* L12 Pt3Sn in Pm-3m, Cu substituting for Sn, 1 in 8: HSE06 hybrid DFT density of states within about 0.4 eV of the Fermi level 0.378 states/eV per atom
* (101̄0) Ga₃As₂Sb surface in P31m, 12.3 Å film: PET-MAD-S 1.6 (machine-learned potential) surface energy 0.51 J/m2
* Cd4SeSTe2 in I-4: SevenNet-l3i5 (machine-learned potential) shear modulus (Hill average) 13.06 GPa, Young's modulus (Hill average) 35.32 GPa, highest zone-centre vibration of the computed cell 233.5 cm⁻¹, energy of mixing from Cd2SeTe and Cd2STe in the I-42d structure 0.554 meV/atom, Poisson's ratio (Hill average) 0.353, longitudinal speed of sound in a polycrystal 3.288 km/s
* AgInSe₂O₈ in C2/m, point defect F_O (site 2 of 3), 1 in 32: HSE06 hybrid DFT calculated widest gap near the Fermi level 1.607 eV, calculated gap between filled and empty levels 1.560 eV, net spin moment of the cell 1 μB, largest spin moment on one atom 0.446 μB
* Ti₃Ta₃GeSi₂ in P6̄2m: PET-MAD-S 1.6 (machine-learned potential) shear modulus (Hill average) 88.67 GPa, Young's modulus (Hill average) 224.8 GPa, elastic constant C11 274.1 GPa, elastic constant C12 88.88 GPa, elastic constant C13 121.2 GPa, elastic constant C33 241.8 GPa
* (100) Na₄InBr₅ surface in I4/m, 4.8 Å film: DFT-LDA electron affinity 2.82 eV
* (010) BaScCuSe₃ surface in P2₁/m, 8.0 Å film: r2SCAN meta-GGA ionization energy 4.84 eV
* TiSe₂ in R3̄m: r²SCAN+D3(BJ) volume 22.5 Å³/atom; vs observed: TiSe2 (P-3m1): volume = 21.80 Å³/atom (diffraction)
* KRbCd2F6 in Fm-3m: WC (remark: doubtful: it includes the strain energy of another functional's geometry) energy of mixing from RbCdF3 and KCdF3 in the Pm-3m structure 0.205 meV/atom
* Pd₃PtGe₂ in C2/c, point defect Si_Ge, 1 in 8: r2SCAN meta-GGA density of states within about 0.4 eV of the Fermi level 0.205 states/eV per atom
* Hf₃Pb in P6₃/mmc: SevenNet-0 (machine-learned potential) (remark: doubtful: the cell is unstable against strain in DFT) shear modulus (Hill average) 17.39 GPa, Young's modulus (Hill average) 49.49 GPa, elastic constant C11 136.1 GPa, elastic constant C12 90.66 GPa, elastic constant C13 90.12 GPa, elastic constant C33 145.2 GPa
* (110) Ti₄MnRh₃ surface in P4/mmm, 10.5 Å film: r²SCAN+rVV10 work function 4.49 eV
* wolframite-type GaTaO₄, point defect Rh_Ta, 1 in 4: WC calculated widest gap near the Fermi level 1.636 eV, calculated gap between filled and empty levels 0.000 eV; vs observed: undoped GaTaO4 (P2/c): band gap = 4.61 eV (powder, diffuse reflectance)
* W4Mo5 in I4/mmm, (110) surface, 20.0 Å film: r²SCAN+SOC surface energy 3.19 J/m2
* Ca₃Mg₂In₃ in Immm: DFT (PBEsol) volume 25.7 Å³/atom
* V5Cr4Zn in P4/mmm, (101) surface, 11.4 Å film: HSE06 hybrid DFT (remark: doubtful: it includes the strain energy of another functional's geometry) surface energy 3.00 J/m2
* MgZr₃ in Pmmn: r2SCAN meta-GGA formation energy 0.04 eV/atom
* PdFe₅Pt in Cm: EAM (force field) (remark: doubtful: the cell and its end members may not have kept one structure) energy of mixing from PdPt6 and PdFe6 in the C2/m structure -130.2 meV/atom
* (001) K₂CdSnS₄ surface in I4̄2m, 10.1 Å film: DFT (PBEsol) surface energy 0.82 J/m2
* CeIrGe₃ in I4mm: DFT (PBEsol) spin polarisation near the Fermi level 69.56 %, largest spin moment on one atom 0.543 μB; vs observed: ordered moment = 0.62 μB (for Ce, 1.5 K, powder neutron diffraction)
* Ga₂Al₂N₃P in R3m, neutral point defect P_Ga (next to 1 N), 32-atom cell, from the pure elements: r2SCAN meta-GGA (remark: doubtful) formation energy 0.64 eV
* Sr₂Cu₄ZnSi₃ in C222, point defect Ge_Si (4-fold site), 1 in 9: OFR2 (remark: doubtful: it includes the strain energy of another functional's geometry) substitution energy -0.13 eV
* YAlO₃ in R3̄c, point defect Ti_Y, 1 in 8: TASK net spin moment of the cell 1 μB, largest spin moment on one atom 0.981 μB
* (100) CeFe₂P₂ surface in I4/mmm, 3.8 Å film: DFT (PBEsol) surface energy 1.97 J/m2
* ScAsTe in P4/nmm, (100) surface, 7.8 Å film: HSE06 hybrid DFT (remark: doubtful: it includes the strain energy of another functional's geometry) surface energy 0.68 J/m2
* Ag₂SnS₂Te in Cmc2₁: SevenNet-0 (machine-learned potential) volume 28.1 Å³/atom
* Ba₄Ca₅Se₃Te₆ in C2: DFT-LDA hole mass (harmonic mean over directions) 0.360 m_e, energy of mixing from Ca3SeTe2 and Ba3SeTe2 in the P-3m1 structure 51.49 meV/atom
* (101) MoFe₄ surface in I4/mmm, 8.4 Å film: r2SCAN meta-GGA (remark: doubtful) mean distance to the nearest neighbour 2.451 Å, distance between the film's outermost nuclei 7.739 Å, shortest distance between two atoms 2.394 Å
* V2W3CN4 in P3m1: r²SCAN+SOC density of states within about 0.4 eV of the Fermi level 0.364 states/eV per atom
* HfTe₅ in Cm, sheet, 2 layers: r²SCAN+rVV10 electron affinity 4.37 eV
* (110) SrZrPt₂ surface in P4/mmm, 4.8 Å film: rMS-RPBEl (remark: doubtful: it includes the strain energy of another functional's geometry) surface energy 0.82 J/m2
* Mo₄MgAl₁₉ in C2, far pair: HSE03 density of states within about 0.4 eV of the Fermi level 0.164 states/eV per atom